Computed values

| Formula | Symmetry | Theory | V/N [Å3/atom] | lab value |
|---|---|---|---|---|
| orthorhombic Na4IrO4 | Pmmm, #47 | r2SCAN | 15.0 | - |
| defect chalcopyrite zinc gallium selenide | - | r2SCAN | 24.2 | - |
| orthorhombic Ga2GeO5 | Pnnm, #58 | r²SCAN+rVV10 | 12.2 | - |
| cubic La3SiO | Pm-3m, #221 | r2SCAN | 24.4 | - |
| tetragonal Cs2AgCuCl5 | P4/mmm, #123 | r2SCAN | 29.8 | - |
| Cs3YF6 | Fm-3m | r2SCAN | 24.5 | Cs3YF6 (I4/mmm): volume = 23.21 Å³/atom (diffraction) |
| monoclinic Cs2Pb2O5 | C2/m, #12 | r2SCAN | 21.9 | - |
| monoclinic ScNbCo2Sb2 | Cm, #8 | PBE | 18.1 | - |
| MgF2·4H2O | P21/c | r²SCAN+D3 | 8.5 | - |
| trigonal CaCO3 (calcium carbonate) | P3221, #154 | r2SCAN | 11.8 | CaCO3 (R-3c): volume = 12.22 Å³/atom (diffraction) |
| rock salt strontium telluride | Fm-3m, #225 | r²SCAN+rVV10 | 37.0 | - |
| monoclinic Ba2PrTaO6 | C2/m, #12 | r2SCAN | 16.0 | - |
| orthorhombic VWRe2B4 | Pmm2, #25 | r2SCAN | 9.8 | - |
| tetragonal HgAu2S2 | P41, #76 | r²SCAN+rVV10 | 23.1 | - |
| monoclinic Li2PtS3 | C2/m, #12 | r²SCAN+rVV10 | 16.2 | - |
| Rb3Sb7 | P63 | r2SCAN | 47.8 | - |